## ZnS in P3m1, -1.5% biaxial strain in the (10-10) plane
HSE06 results
lattice constant c: 24.71 Å
density: 4.124 g/cm³
mean distance to the nearest neighbour: 2.332 Å
shortest distance from S to its first shell of neighbours: 2.330 Å
longest distance from S to its first shell of neighbours: 2.344 Å
strain normal to the (10-10) plane: 1.239 %
measured: unstrained ZnS (wurtzite, P63mc): density = 4 g/cm³ (293 to 298 K)

## V2Zn2C in #166
r2SCAN results
remark: doubtful: two programs disagree under PBEsol
lattice constant c: 26.50 Å

## Sn3Ge2Te10 in #164
rVV10 results
remark: doubtful
lattice constant c: 27.92 Å

## In2SeS in #8, uniaxial [010] strain of +2%
r2SCAN+D3(BJ) results
remark: doubtful: two programs disagree under rev-vdW-DF2
lattice constant c: 4.543 Å
longest distance from Se to its first shell of neighbours: 2.691 Å

## Ga in P-1
PBEsol results
lattice constant c: 5.317 Å
density: 6.468 g/cm³
mean distance to the nearest neighbour: 2.672 Å
measured: Ga (orthorhombic, Cmce): density = 5.93 g/cm³ (298 K)

## KAg2SbSe4 in #121, -1% isotropic strain within the (100) plane
r2SCAN results
lattice constant c: 8.923 Å
density: 4.880 g/cm³
mean distance to the nearest neighbour: 2.634 Å
shortest distance from K to its first shell of neighbours: 3.419 Å
longest distance from K to its first shell of neighbours: 3.419 Å
strain normal to the (100) plane: 4.008 %

## rhombohedral Al4C3 in R-3m, +1.2% uniaxial strain along [11-20]
r2SCAN results
lattice constant c: 24.90 Å
density: 2.968 g/cm³
mean distance to the nearest neighbour: 1.961 Å
shortest distance from Al to its first shell of neighbours: 1.914 Å
longest distance from Al to its first shell of neighbours: 2.184 Å
mean transverse strain: -0.252 %
measured: unstrained Al4C3 (9R, R-3m): a = 3.33, c = 24.89 Å (X-ray diffraction); unstrained Al4C3 (D71, R-3m): density = 2.95 g/cm³

## rhombohedral LaAlO3 in R-3c, +1.6% biaxial strain in the (10-10) plane
r2SCAN results
lattice constant c: 13.31 Å
density: 6.393 g/cm³
mean distance to the nearest neighbour: 2.032 Å
shortest distance from Al to its first shell of neighbours: 1.900 Å
longest distance from Al to its first shell of neighbours: 1.929 Å
strain normal to the (10-10) plane: -1.055 %
measured: unstrained LaAlO3 (R-3c): a = 5.386, c = 13.191 Å (diffraction); unstrained LaAlO3 (rhombohedral perovskite, R-3c): density = 6.51 g/cm³

## Ge3Se2Te in #11
r2SCAN results
remark: doubtful
lattice constant c: 10.50 Å

## TiNbVBi in #139, +1% isotropic strain within the (100) plane
r2SCAN results
lattice constant c: 12.09 Å
density: 9.049 g/cm³
mean distance to the nearest neighbour: 2.796 Å
shortest distance from Bi to its first shell of neighbours: 2.952 Å
longest distance from Bi to its first shell of neighbours: 3.024 Å
strain normal to the (100) plane: -0.816 %

## InAlO3 in #160, -3.6% isotropic strain within the (11-20) plane
r2SCAN results
lattice constant c: 17.30 Å
density: 5.990 g/cm³
mean distance to the nearest neighbour: 1.889 Å
shortest distance from O to its first shell of neighbours: 1.826 Å
longest distance from O to its first shell of neighbours: 1.890 Å
strain normal to the (11-20) plane: 3.960 %

## Ge3Ga3Sb3SeS2 in #157, uniaxial [11-20] strain of +1%
r2SCAN+D3(BJ) results
lattice constant c: 7.929 Å
density: 4.907 g/cm³
mean distance to the nearest neighbour: 2.467 Å
shortest distance from Sb to its first shell of neighbours: 2.596 Å
longest distance from Sb to its first shell of neighbours: 2.605 Å
mean transverse strain: -0.349 %